{"compound": "TaNbTi2Al12", "space_group": "Pmmm", "method": "PET-OMat-S (machine-learned potential)", "heat of formation [eV per atom]": -0.38}
{"compound": "RhCo", "space_group": "P-6m2", "method": "PBEsol", "heat of formation [eV per atom]": 0.07}
{"compound": "SnGeO4", "space_group": "Cmmm", "system": "+3% isotropic strain within the (001) plane", "method": "SevenNet-l3i5 (machine-learned potential)", "atomic volume [Å^3/atom]": 11.6}
{"compound": "C15 ScAl2", "space_group": "Fd-3m", "method": "LDA", "atomic volume [Å^3/atom]": 17.3}
{"compound": "KLaZr2O6", "space_group": "Amm2", "method": "rVV10+U", "remark": "doubtful", "conduction-band effective mass [m₀]": 0.73}
{"compound": "Bi2OSI2", "space_group": "P-4m2", "method": "MACE-MPA-0+D3(BJ) (machine-learned potential)", "lowest Γ-point phonon frequency excluding acoustic modes (imaginary reported as negative) [cm⁻¹]": -96.00}
{"compound": "TaNbCN", "space_group": "Pmn21", "method": "PET-OMat-S (machine-learned potential)", "atomic volume [Å^3/atom]": 11.3}
{"compound": "PtNiGe", "space_group": "P63/mmc", "method": "SevenNet-l3i5 (machine-learned potential)", "Voigt–Reuss–Hill shear modulus [GPa]": 32.87, "polycrystalline Young's modulus (Hill) [GPa]": 93.01, "second-order elastic constant C11 [GPa]": 263.2, "second-order elastic constant C12 [GPa]": 182.2, "second-order elastic constant C13 [GPa]": 148.4, "second-order elastic constant C33 [GPa]": 197.0}
{"compound": "HfZrS4", "space_group": "P2/m", "system": "-2% isotropic strain within the (100) plane", "method": "PBE+D3(BJ)", "cell length a [Å]": 5.783, "unit-cell parameter b [Å]": 3.550, "c [Å]": 6.144, "mass per unit volume [g/cm³]": 5.240, "nearest-neighbor distance averaged over all atoms [Å]": 2.528, "shortest center-to-vertex distance in the Hf coordination polyhedron [Å]": 2.524}
{"compound": "Mn6FeO8", "space_group": "C2/m", "method": "r²SCAN", "magnetization M [μB/atom]": 1.32}
{"compound": "B2 ZrRu", "system": "at 3 GPa", "expt.": "ZrRu (Pm-3m) at ambient pressure: a = 3.253 Å (diffraction)", "method": "PBE", "cell length a [Å]": 3.248, "mass per unit volume [g/cm³]": 9.318, "nearest-neighbor distance averaged over all atoms [Å]": 2.813, "shortest center-to-vertex distance in the Zr coordination polyhedron [Å]": 2.813, "first-shell Zr bond distance (max.) [Å]": 2.813, "relative volume change [%]": -1.567}
{"compound": "PbCdS2", "space_group": "R3m", "method": "PBE", "cell length a [Å]": 4.244, "c [Å]": 23.54, "mass per unit volume [g/cm³]": 5.206, "nearest-neighbor distance averaged over all atoms [Å]": 2.638}
{"compound": "GaSe", "system": "atomically thin sheet, +1.2% in-plane biaxial strain", "method": "MACE-MPA-0+D3(BJ) (machine-learned potential)", "lowest Γ-point phonon frequency excluding acoustic modes (imaginary reported as negative) [cm⁻¹]": 56.66}
{"compound": "Sn4AsF4Cl", "space_group": "Cm", "system": "+1% biaxial strain in the (010) plane", "method": "HSE06@PBE", "theoretical energy gap [eV]": 1.00}
{"compound": "HfAg", "space_group": "P4/nmm", "method": "MACE-MPA-0 (machine-learned potential)", "lowest Γ-point phonon frequency excluding acoustic modes (imaginary reported as negative) [cm⁻¹]": 112.4}
{"compound": "cubic SrHfO3", "space_group": "Pm-3m", "method": "PBEsol", "remark": "doubtful", "mh* (harmonic average over directions) [m₀]": 1.211}
{"compound": "Co2Ir", "space_group": "I4/mmm", "system": "at 2.5 GPa", "method": "PBEsol", "atomic volume [Å^3/atom]": 11.6}
{"compound": "B2NP", "space_group": "P-6m2", "method": "PBE+D3(BJ)", "cell length a [Å]": 2.909, "c [Å]": 6.618, "mass per unit volume [g/cm³]": 2.280, "nearest-neighbor distance averaged over all atoms [Å]": 1.679, "shortest center-to-vertex distance in the B coordination polyhedron [Å]": 1.679, "first-shell B bond distance (max.) [Å]": 1.679}
{"compound": "AgCrTe2", "space_group": "P-3m1", "method": "PET-OMat-S (machine-learned potential)", "Voigt–Reuss–Hill shear modulus [GPa]": 14.73, "polycrystalline Young's modulus (Hill) [GPa]": 40.70, "second-order elastic constant C11 [GPa]": 86.73, "second-order elastic constant C12 [GPa]": 44.45, "second-order elastic constant C13 [GPa]": 47.21, "second-order elastic constant C33 [GPa]": 67.40}
{"compound": "Y2In2AlN5", "space_group": "Imm2", "system": "at 3 GPa", "method": "PBE", "conduction-band effective mass [m₀]": 0.20}
{"compound": "W2Hf2SeSTe6", "space_group": "Pm", "method": "LDA", "DOS near EF (about ±0.4 eV) [states/eV per atom]": 0.395}
{"compound": "zinc blende SiGe", "method": "PBE", "atomic volume [Å^3/atom]": 21.9}
{"compound": "A-type Sc2O3", "expt.": "Sc2O3 (Ia-3): shear modulus = 90.52 GPa (sonic resonance), Young's modulus = 229 GPa (powder, sonic resonance)", "method": "PET-OMat-S+D3(BJ) (machine-learned potential)", "Voigt–Reuss–Hill shear modulus [GPa]": 38.64, "polycrystalline Young's modulus (Hill) [GPa]": 108.1, "second-order elastic constant C11 [GPa]": 290.3, "second-order elastic constant C12 [GPa]": 167.3, "second-order elastic constant C13 [GPa]": 129.3, "second-order elastic constant C33 [GPa]": 207.7}
{"compound": "Ga3AlN4", "space_group": "Pmm2", "method": "PBEsol", "remark": "doubtful", "mh* (harmonic average over directions) [m₀]": 0.461}
{"compound": "zinc blende GaAs", "expt.": "volume = 22.59 Å³/atom (diffraction)", "method": "LDA", "atomic volume [Å^3/atom]": 22.2}
{"compound": "HfZr2TiO8", "space_group": "P-4m2", "method": "PBEsol", "remark": "doubtful: it includes the strain energy of another functional's geometry", "heat of formation [eV per atom]": -3.35}
{"compound": "NaCl-type VO", "method": "PBEsol", "electronic DOS g(EF) [states/eV per atom]": 1.131, "average electron speed at the Fermi level [10⁵ m/s]": 4.562}
{"compound": "HfVSSe3", "system": "atomically thin sheet", "method": "PBE", "nearest-neighbor distance averaged over all atoms [Å]": 2.510, "distance between the outermost atomic planes [Å]": 3.271, "cell length a [Å]": 3.545, "unit-cell parameter b [Å]": 12.35, "average V-site bond length (6 nearest neighbors) [Å]": 2.518}
{"compound": "Pb2BiSbS6", "space_group": "C2/m", "method": "LDA", "remark": "doubtful: it includes the strain energy of another functional's geometry", "heat of formation [eV per atom]": -0.27}
{"compound": "LaAgTi2O6", "space_group": "P4/mmm", "system": "+3.6% isotropic strain within the (001) plane", "method": "MACE-MPA-0+D3(BJ) (machine-learned potential)", "strain energy Es [meV per atom]": 28.61, "average in-plane stress (tensile positive) [GPa]": 10.24}
{"compound": "WTi2VS8", "space_group": "Cmm2", "method": "PBEsol", "atomic volume [Å^3/atom]": 18.1}
{"compound": "orthorhombic tridymite (SiO2)", "space_group": "C2221", "system": "-1% uniaxial deformation along [100]", "expt.": "SiO2 (C2221): a = 5.034, b = 8.755, c = 8.212 Å (diffraction, on the paper's own axes); unstrained SiO2 (α-tridymite, C2221): density = 2.26 g/cm³ (natural mineral)", "method": "PBE", "cell length a [Å]": 4.983, "unit-cell parameter b [Å]": 8.900, "c [Å]": 8.364, "mass per unit volume [g/cm³]": 2.152, "nearest-neighbor distance averaged over all atoms [Å]": 1.621, "shortest center-to-vertex distance in the Si coordination polyhedron [Å]": 1.616}